* CoBeSi in Cmcm, no spin: r2SCAN meta-GGA volume 9.7 Å³/atom
* La2Mg3N4 in P2_1/m: r2SCAN meta-GGA magnetic moment 0.00 μB/atom
* (221) Cs15Au16 surface in Pmm2: r2SCAN meta-GGA surface energy 0.18 J/m2
* Nb4Fe5Ge3 in C2/m: r2SCAN meta-GGA density 8.49 g/cm³, energy above competing phases 59 meV/atom, cohesive energy 5.32 eV/atom, states at Fermi level 0.63 per eV per atom
* MoCo3Ni3 in P6_3/mmc: r2SCAN meta-GGA density 9.10 g/cm³, energy above competing phases 290 meV/atom, cohesive energy 4.57 eV/atom, states at Fermi level 0.67 per eV per atom
* CsYMo2O8 in Pccm: r2SCAN+rVV10 magnetic moment 0.00 μB/atom
* NiCoSnO5 in P-1: r2SCAN+U+rVV10 calculated band gap 0.44 eV
* GeSbAsSe5 in P-1: r2SCAN+rVV10 magnetic moment 0.00 μB/atom
* Sn6(S6)(P2S6)6 in P1: r2SCAN+rVV10 calculated band gap 1.20 eV
* CO2 in Pbcn: HSE06 hybrid DFT calculated band gap 8.42 eV
* BaZrNbSe5 in P-1: r2SCAN meta-GGA formation energy -1.54 eV/atom
* W3Re5C8 in P-6m2: r2SCAN meta-GGA density 16.19 g/cm³, cohesive energy 7.62 eV/atom, states at Fermi level 0.32 per eV per atom
* Cs2CaMgMn2Bi4 in P4_2/mcm: r2SCAN meta-GGA volume 36.5 Å³/atom
* Nb2VO5 in P2_1: r2SCAN+U density 5.67 g/cm³, energy above competing phases 17 meV/atom
* AlVSeS3 in P21/m: r2SCAN+rVV10 largest atomic moment 1.52 μB, magnetisation 0.00 T, lead of parallel spins over the best other order -1 meV per magnetic atom
* AuCr2SbO4 in P3: r2SCAN+U+rVV10 volume 13.9 Å³/atom
* Ge2TeS6 in C2: PET-MAD, harmonic, on a structure that the potential relaxed and DFT didn't lowest optical phonon at Γ (negative if imaginary) by a learned potential 26 cm⁻¹, highest phonon at Γ without the LO shift by a learned potential 468 cm⁻¹, lowest phonon among the waves that double the cell (negative if imaginary) by a learned potential 4 cm⁻¹, most imaginary phonon (negative, or 0 if there is none) by a learned potential 0 cm⁻¹, top of the phonon spectrum by a learned potential 473 cm⁻¹, mean phonon frequency by a learned potential 211 cm⁻¹
* (01-1) LiFeCr4S8 surface in P-1: r2SCAN meta-GGA (remark: may be polar) surface energy 0.61 J/m2
* HfWSi in Pnma: r2SCAN meta-GGA formation energy -0.66 eV/atom
* AgInZrTe4 in Pnma: r2SCAN+rVV10 density 6.43 g/cm³, energy above competing phases 41 meV/atom, cohesive energy 3.71 eV/atom
* HfTa2W4 in R3: r2SCAN meta-GGA volume 17.9 Å³/atom
* Sn3S5 in Cc: r2SCAN+rVV10 calculated least direct gap 1.17 eV
* (100) Na4Li7Cu3SnTe9 surface in C222_1: r2SCAN meta-GGA work function 4.81 eV
* MgNbO3 in R3c: r2SCAN meta-GGA volume 11.1 Å³/atom
* ScF3 in P6/mmm: r2SCAN meta-GGA volume 17.9 Å³/atom [lab value: volume = 17.69 Å³/atom (305 K, diffraction)]
* SrScO in Cmcm: r2SCAN meta-GGA density 3.28 g/cm³, energy above competing phases 246 meV/atom, cohesive energy 4.79 eV/atom, states at Fermi level 0.64 per eV per atom
* Ca4O3 in Pmmn: r2SCAN meta-GGA volume 17.2 Å³/atom
* Cu2VO5 in P-1: r2SCAN meta-GGA volume 10.9 Å³/atom
* La2Fe3Ga14 in I4mm, u: 5.6, double counting: fixed, bands: r2scan, kelvin: 600: r2SCAN+DMFT at 600 K with U = 5.6 eV and a fixed double counting magnetic ions' share of the states at the poorer edge of the gap by DMFT, taken as 0 if there is no gap or a wide band sets it 0.00 %
* Th2TiWN6 in Fm-3m: r2SCAN meta-GGA bulk modulus 259 GPa
* NiSeO3 in Pnma: r2SCAN+U calculated band gap 3.38 eV
* RhVTe2 in P2_1/m: r2SCAN+rVV10 volume 20.9 Å³/atom